Simulation summary

Formula	Symmetry	System	Theory	Remark	Result	measured
W2MoGe2Si4	Imm2	-	RPBE	-	density of states within about 0.4 eV of the Fermi level 0.173 states/eV per atom	-
Ga5P4As	Imm2	(100) surface, 3.9 Å film	r2SCAN	-	calculated smallest direct gap 2.178 eV	GaP0.8As0.2 (alloy, F-43m): smallest direct gap 2.44 eV (polycrystal, 1e+17 carriers per cm³, 300 K, electroreflectance)
rock-salt SrS	Fm-3m	(001) surface, 12.1 Å film	LDA	-	surface energy 0.6 J/m²	-
2H-carborundum (10-10) surface	-	d_slab = 8.0 Å, hydrogen termination	PBE	-	electron affinity 2.0 eV	-
Hf1 O8 Zr3	P1, no. 1	-	PBEsol	-	mean electron mass 2.40 electron masses	-
Si2CGe	Cm	-	PET-OMAD-S (machine-learned potential)	-	volume 15 Å³ per atom	-
Cd2 Sb2 Sr1	-	(11-20) film, ≈9 Å thick, Sb → As substitution at the outermost Sb sites	PBE+D3(BJ)	-	ionization potential 3.7 eV	-
Ge5 S1 Se2 Te2	Cm, no. 8	-	PBEsol	-	volume 23 Å³ per atom	-
Al3 As2 P1	Imm2, no. 44	-	PBE	-	calculated widest gap near the Fermi level 1.476 eV; calculated gap between filled and empty levels 1.476 eV	-
Al2 Co1 Cu1 (110) surface	P4/mmm, no. 123	slab thickness = 10.2 Å	vdW-DF-cx	doubtful	spin polarisation near the Fermi level -18.26 %	-
rutile HfO2	P42/mnm	(001) surface, 8.0 Å film	PET-OMat-S (machine-learned potential)	-	surface energy 2.0 J/m²	-
Ag1 Al2 Ti1 (110) surface	P4/mmm, no. 123	slab thickness = 6.1 Å	PBEsol	-	mean distance to the nearest neighbour 2.757 Å; distance between the film's outermost nuclei 4.145 Å; shortest distance between two atoms 2.743 Å	-
Ge1 Sb4 Se4 Sn1 Te4	Cm, no. 8	sheet, 2L	LDA	doubtful	work function 5.0 eV	-
C1 Se1 Ti1 Zr1	R3m, no. 160	Te_Se, 1 of 7 replaced	PBEsol	-	lattice constant a 3.364 Å; lattice constant c 18.34 Å; mean distance from the doped site to its 6 nearest neighbours 2.790 Å; change in volume per atom 1.768 %	-
Mg1 O4 Zn3 (11-20) surface	R-3m, no. 166	slab thickness = 4.6 Å	r2SCAN	-	calculated band gap 0.0 eV	Mg0.25Zn0.75O (alloy, wurtzite, P63mc): band gap 3.8 eV (film, 300 K, optical absorption)
S1 Se1 Zn2	P3m1, no. 156	-	HSE06@PBE	-	calculated smallest direct gap 2.643 eV	-
Mg1 Ni1 O2	R-3m, no. 166	-	rigid-ion Morse (force field)	-	volume 9 Å³ per atom	-
Hg2 Te3 Zn1	-	(010) film, ≈13-Å-thick layer, film plane {110} in the underlying cubic frame	HSE06@PBE	-	ionization potential 5.2 eV	-
hafnium orthosilicate (HfSiO₄)	Cmmm, no. 65	(010) surface, slab thickness = 13.1 Å	r2SCAN	-	ionization potential 7.5 eV	-
anti-rutile dititanium nitride (001) surface	-	slab thickness = 7.5 Å	PBEsol	-	work function 3.2 eV	-
Al2 Ga2 N3 P1	P3m1, no. 156	S_P, 1 of 4 replaced	PBE+D3(BJ)	-	substitution energy -0.4 eV	-
phi-AgIn₂ (101) surface	I4/mcm, no. 140	slab thickness = 8.9 Å	PBE	-	mean distance to the nearest neighbour 2.916 Å; distance between the film's outermost nuclei 7.575 Å; shortest distance between two atoms 2.855 Å	-
NaCl-type hafnium monocarbide (001) surface	-	slab thickness = 6.9 Å	LDA	-	density of states within about 0.2 eV of the Fermi level 0.176 states/eV per atom	-
anatase-type stannic oxide (001) surface	I4₁/amd, no. 141	slab thickness = 20.8 Å	LAK	doubtful: it includes the strain energy of another functional's geometry	surface energy 1.7 J/m²	-